| Crystal | Symmetry | Case | Method | Remark | Result | lab value |
|---|---|---|---|---|---|---|
| cubic TaCa2ScO6 | No. 225 | at the lattice parameters of ScPb2TaO6 | TPSS | - | conduction-band effective mass 0.57 m₀ | - |
| Nb2TaVSi4Sb4 | I4mm | - | PET-OMat-S (machine-learned potential) | - | incompressibility 134 GPa | - |
| Zr3TiO8 | P-43m | -1.2% biaxial strain in the (001) plane | HSE06 | - | ρ_calc 5.838 g/cm^3; mean nearest-neighbour (NN) spacing 1.982 Å; minimum distance from Zr to its nearest neighbors 2.074 Å; longest Zr–neighbour distance in the first coordination sphere 2.334 Å; lattice strain Δd/d0 of the (001) planes 0.911 % | - |
| SrAg4Zn | P-6m2 | +3% biaxial strain in the (0001) plane, other dimensions held | r2SCAN | - | density of states within about 0.2 eV of the Fermi energy 0.415 states/eV per atom; strain energy 15.70 meV per atom; average in-plane normal stress (+ tensile, − compressive) 3.633 GPa | - |
| orthorhombic In5Sc3 | No. 65 | - | r2SCAN | - | Debye characteristic temperature from elastic data 285.9 K | - |
| monoclinic FeCaLiO3 | No. 5 | - | rigid-ion Morse (force field) | - | polycrystalline shear modulus in the Voigt-Reuss-Hill approximation 58.93 GPa; VRH-averaged elastic modulus E 151.3 GPa; maximum phonon frequency at Γ (simulation cell) 747.0 1/cm; VRH Poisson's ratio 0.284; polycrystalline longitudinal sound velocity 7.074 km/s; shear sound speed (polycrystalline) 3.887 km/s | - |
| rhombohedral CuLaO3 | No. 167 | biaxially strained by +0.5% in the (0001) plane | r2SCAN | - | volume 11.5 Å³ per atom | unstrained CuLaO3 (R-3c): volume = 11.54 Å³/atom (diffraction) |
| CuFe3Ni3 | R3m | - | PBEsol | - | volume 10.8 Å³ per atom | - |
| monoclinic GaIn3TeS3 | No. 6 | biaxially strained by -0.5% in the (001) plane | r2SCAN | - | longest Ga–neighbour distance in the first coordination sphere 2.703 Å; lattice strain Δd/d0 of the (001) planes 0.185 % | - |
| cubic CaH2 | No. 225 | biaxially strained by -0.5% in the (001) plane | LDA | - | volume 12.4 Å³ per atom | unstrained CaH2 (Pnma): volume = 12.23 Å³/atom (293 K, diffraction) |
| tetragonal CBr4 | No. 121 | 2 GPa | LDA | - | conduction-band effective mass 0.78 m₀ | - |
| trigonal Sn3TeS3Se2 | No. 156 | at the lattice parameters of Pt3TeS3Se2 | HSE06+D3(BJ) | - | density of states within about 0.2 eV of the Fermi energy 0.061 states/eV per atom | - |
| ScFeSb | P63mc | spins alternating (0001) planes | SOGGA | - | density of states within about 0.4 eV of the Fermi energy 1.020 states/eV per atom; highest spin magnetic moment among all atomic sites 0.000 μB; E − EFM (reference started ferromagnetic) 55.60 meV per Fe atom | - |
| hexagonal ScCsS2 | No. 194 | - | PBEsol | - | volume 24.7 Å³ per atom | - |
| orthorhombic Zn10PdNi | No. 44 | - | PBEsol+DMFT | - | largest local d moment surviving at long times in the paramagnet 0.036 μB; maximum equal-time d-shell moment 0.872 μB; quasiparticle mass enhancement 1/Z 1.054 | - |
| cubic Zn3BeSe4 | No. 215 | - | r2SCAN | - | hole conductivity effective mass (directional harmonic mean) 0.344 m₀ | - |
| orthorhombic V3Ta3N10 | No. 38 | - | TM | - | computed band gap 0.56 eV | - |
| tetragonal PbHgBeSe4 | No. 82 | - | PET-OMAD-S (machine-learned potential) | - | polycrystalline shear modulus in the Voigt-Reuss-Hill approximation 16.20 GPa; VRH-averaged elastic modulus E 41.98 GPa; single-crystal elastic constant C11 46.68 GPa; single-crystal elastic constant C12 21.59 GPa; single-crystal elastic constant C13 31.34 GPa; single-crystal elastic constant C33 50.07 GPa | - |
| rhombohedral C4Cl3CoO4Pb | No. 146 | - | HSE06+D3 | doubtful | hole conductivity effective mass (directional harmonic mean) 4.423 m₀ | - |
| orthorhombic Co4Ta3Ge4 | No. 71 | - | r2SCAN | - | ρ_calc 11.82 g/cm^3; mean nearest-neighbour (NN) spacing 2.409 Å; lattice parameter a 3.750 Å; cell length b 6.463 Å; unit-cell edge length c 12.39 Å; average Ta-site bond length (first coordination sphere) 2.740 Å | - |
| trigonal VBaNaF6 | No. 149 | biaxially strained by -1% in the (0001) plane | HSE06 | - | highest spin magnetic moment among all atomic sites 1.869 μB; strain energy 0.888 meV per atom; average in-plane normal stress (+ tensile, − compressive) -0.672 GPa | - |
| hexagonal CoIrNb | No. 194 | - | HSE06 | - | ΔHf -0.27 eV per atom | - |
| Kr | Fm-3m | at 4 GPa | HISS | - | threshold energy for strong absorption (10 per micrometer) 10.29 eV; optical reflectance for 589 nm light 4.811 %; RI at 589 nm 1.562; extinction coefficient k at 589 nm 0.000; RI at 193 nm 1.662; extinction coefficient k at 193 nm 0.000 | Kr (solid, Fm-3m) at ambient pressure: refractive index = 1.346 (at 546.1 nm, solid at the triple point) |
| trigonal ordered Si0.5Sn0.5 | No. 156 | - | PET-MAD-S 1.6 (machine-learned potential) | - | volume 27.4 Å³ per atom | - |
| tetragonal InPd2Np2 | No. 127 | - | HSE06 | not the ground state | volume 23.5 Å³ per atom | - |
| monoclinic Ca2N2Br | No. 15 | - | PET-MAD-S 1.6 (machine-learned potential) | - | lowest zone-center optical phonon frequency (negative if imaginary) 82.78 1/cm | - |
| tetragonal Cu2DySi2 | No. 139 | uniaxially strained by +2% along [001] | PBEsol+SOC | doubtful: the cells may be in different spin or electronic states, so their differences needn't come from the stated change | density of states within about 0.2 eV of the Fermi energy 1.532 states/eV per atom; highest spin magnetic moment among all atomic sites 4.569 μB; largest orbital moment magnitude on any atom 3.015 μB | unstrained Cu2DySi2 (I4/mmm): ordered moment = 8.2 μB (for Dy, neutron powder diffraction) |
| monoclinic C6H14N8NiO2 | No. 14 | 4 GPa | r2SCAN+rVV10 | - | longest H–neighbour distance in the first coordination sphere 1.091 Å; change in cell volume -13.32 % | - |
| CdI2-type HfSe2 | - | under +1.12% shear between [11-20] and [1-100] | LDA | - | computed band gap 0.23 eV | HfSe2 (P-3m1): band gap = 1.13 eV (n-type) |
| monoclinic La8P4Se2S | No. 12 | - | HSE12+SOC | - | computed band gap 0.00 eV | - |
| tetragonal Ni5Y2Si2 | No. 123 | - | r2SCAN | - | density of states within about 0.2 eV of the Fermi energy 0.498 states/eV per atom; polycrystalline shear modulus in the Voigt-Reuss-Hill approximation 52.07 GPa; VRH-averaged elastic modulus E 138.3 GPa; single-crystal elastic constant C11 200.9 GPa; single-crystal elastic constant C12 80.16 GPa; single-crystal elastic constant C13 116.8 GPa | - |
| monoclinic V2Mn2Se3S3 | No. 6 | - | r2SCAN | - | density of states within about 0.2 eV of the Fermi energy 0.408 states/eV per atom; electron spin polarization in an energy window around EF 100 %; highest spin magnetic moment among all atomic sites 4.141 μB | - |